DFT results

| crystal | symmetry | case | theory | remark | result | expt. |
|---|---|---|---|---|---|---|
| PtGdP | - | (11-20)-oriented slab, about 10 Å thick, with Y for the outermost Gd | hybrid DFT (HSE06) | - | magnetic moment 1.42 μB per atom | - |
| tetragonal MoWTa4 | P4/mmm | - | hybrid DFT (HSE06) | - | calculated VBM–CBM gap 0.00 eV | - |
| Sc3BC3 | P4/mmm | - | r²SCAN+rVV10 | - | DOS within ~0.2 eV of EF 0.267 states/eV per atom | - |
| cubic RuMnNbTi | F-43m | - | DFT (r2SCAN) | - | DOS within ~0.2 eV of EF 0.295 states/eV per atom; average vF 4.574 10⁵ m/s | - |
| monoclinic Pt4Ti3Si4 | C2/m | neutral Pt self-interstitial, 33-atom cell | DFT (PBEsol) | - | DOS within ~0.4 eV of EF 0.610 states/eV per atom | - |
| trigonal CdGeTeO6 (11-20) | P312 | 7.6 Å film | DFT (PBEsol) | - | conduction band minimum below the vacuum level 6.48 eV | - |
| monoclinic Bi2CaO4 | C2/m | - | r²SCAN+rVV10 | - | mean atomic volume 16.9 Å³/atom | - |
| monoclinic SnPbSeTe | P2/m | - | r²SCAN+rVV10+SOC | - | calculated energy gap between occupied and unoccupied states 0.015 eV | - |
| trigonal Zn2CdMgSe4 | P3m1 | In dopant on a Zn site (site 1 of 2), 1 in 8 | DFT-LDA | doubtful: the moment doesn't fit the electron count, so bands are partly filled on this k-mesh | calculated largest energy gap near the Fermi level 0.522 eV; calculated energy gap between occupied and unoccupied states 0.000 eV | - |
| monoclinic Al4MgO7 | C2/c | neutral O-site vacancy (site 3 of 4), 48-atom cell, from the pure elements | DFT-LDA | doubtful: it includes the strain energy of another functional's geometry | defect formation enthalpy ΔHf 6.76 eV | - |
| tetragonal Al2CuZr | P4/mmm | Ga dopant on an Al site, 1 in 16 | hybrid DFT (HSE06) | doubtful: it includes the strain energy of another functional's geometry | ΔE_sub -0.10 eV | - |
| YBiV2O8 | I-4m2 | H substituting for O (site 2 of 2), 4.17% H | GW (G0W0 from r²SCAN) | - | calculated largest energy gap near the Fermi level 2.460 eV; calculated energy gap between occupied and unoccupied states 2.460 eV | undoped Bi0.5Y0.5VO4 (alloy, I41/amd): band gap 2.7 eV (diffuse reflectance onset) |